First-principles data

With LDA, we obtain for a two-dimensional structure of orthorhombic PbGePBr [Pmn2₁] (1L) a calculated band gap of 0.68 eV.
Experimentally, bulk TaTe4 (P4/mcc) has a band gap of 0 eV (metallic, no gap). Calculations on the (110) surface of TaTe4 [P4/mcc] (18.4 Å film) with HSEsol yield a calculated band gap of 0.00 eV.
In the lab, bulk Al4C3 (R-3m) shows a band gap of 3.0 eV (approximate value). Calculations on rhombohedral Al₄C₃(112̄0) surface (6.7 Å thick film) with GGA-PBEsol yield a calculated band gap of 1.41 eV.
Calculations on a two-dimensional structure of monoclinic SnPtS₂Se₂ [Pm] (2L) with HSE yield a calculated band gap of 1.58 eV.
With HSE06@PBE, we obtain for tetragonal ordered SrSe₀.₅S₀.₅(110) surface [P4/mmm] (6.2 Å thick film) a calculated band gap of 3.68 eV.
Calculations on monoclinic LiPbOI [C2/m] with GGA-PBEsol yield a calculated band gap of 2.34 eV.
Calculations on the (010) surface of AlNbO4 [Pbcn] (16.9 Å film) with HSE yield a calculated band gap of 4.17 eV.
Calculations on a two-dimensional structure of rhombohedral TiGePTe₂ [R3m] (2L) with r²SCAN+D3(BJ)-ATM yield a calculated band gap of 0.00 eV.
Calculations on trigonal ordered Mg₁.₅Zn₀.₅SiO₄ [P3̄m1] with HSE06@PBE yield a calculated band gap of 6.00 eV.
In experiments on Nb2O5 (U3O8 type), the band gap is 3.3 eV. Calculations on monoclinic Nb₂O₅ [C2/m] with PBE0@PBE yield a calculated band gap of 5.15 eV.
Experimentally, GeO2 (P3221) has a band gap of 6.6 eV (hexagonal, quartz type). Calculations on alpha-quartz GeO₂ with GW (G₀W₀@PBEsol) yield a calculated band gap of 5.97 eV.
With GGA-PBE, we obtain for monoclinic In₃Al₂GaP₂As₄ [C2] a calculated band gap of 0.54 eV.
With r²SCAN, we obtain for tetragonal K₂MgNiF₆ [P4/mmm] a calculated band gap of 2.81 eV.
In experiments on bulk NaCl (Fm-3m), the band gap is 8.5 eV. With HSE06@PBE, we obtain for NaCl(110) surface (7.9 Å thick film) a calculated band gap of 5.65 eV.
In the lab, SrTiO3 (I4/mcm) shows a band gap of 3.25 eV (perovskite, single crystal, 8 K, time-gated photoluminescence). With GGA-PBEsol, we obtain for tetragonal SrTiO3 [I4/mcm] a calculated band gap of 1.82 eV.
In experiments on GaP (P63mc), the band gap is 2.19 eV (nanostructure, film, 10 K, photoluminescence excitation). With HSE06@PBE, we obtain for hexagonal GaP(101̄0) surface (13.3 Å thick film) a calculated band gap of 2.03 eV.